At the DFT-PBE level, RbAsF6 (R-3) (remark: doubtful) shows a volume of 18.0 Å^3/atom.

According to GFN1-xTB (tight binding), Ge3C (P-4m2) (uniaxially strained by +1% along [100]) has a volume of 18.4 Å^3/atom.

According to DFT-PBE, KBiNb2O6 (potassium bismuth niobium oxide) (Fm-3m) has a volume of 13.3 Å^3/atom.

According to PW91, MgCdSTe (P3m1) (+3% equibiaxial strain in (0001)) has a volume of 30.8 Å^3/atom.

According to PET-MAD-S 1.6 (machine-learned potential), Ti2NbN3 (titanium niobium nitride) (Immm) (-2% equibiaxial strain in (100)) has a volume of 9.7 Å^3/atom.

At the revPBE+D3(BJ) level, zinc-blende HgTe (uniaxially strained by +1.6% along [001]) shows a volume of 35.1 Å^3/atom. In the lab, unstrained HgTe (F-43m) shows a volume of 34.01 Å³/atom (diffraction).

At the DFT (r2SCAN) level, Hf2N2O (C2/c) (-2% equibiaxial strain in (001)) shows a volume of 12.1 Å^3/atom.

According to SevenNet-0+D3(BJ) (machine-learned potential), GeSi3O8 (P321) (P321-ordered, unlike-pair fraction 50%) has a volume of 16.1 Å^3/atom.

At the PW91 level, YSc2N3 (I4/mmm) shows a volume of 12.7 Å^3/atom.

At the DFT (r2SCAN) level, Mn3AlC (manganese aluminum carbide) (Pm-3m) (under 2.5 GPa) (remark: doubtful) shows a volume of 12.2 Å^3/atom.

According to DFT-PBE, B3 LiCl has a volume of 21.0 Å^3/atom. Experimentally, LiCl (Fm-3m) has a volume of 17.00 Å³/atom (diffraction).

According to DFT-PBE, Ta3NbAs3P (C2) (+1.6% equibiaxial strain in (001)) has a volume of 17.7 Å^3/atom.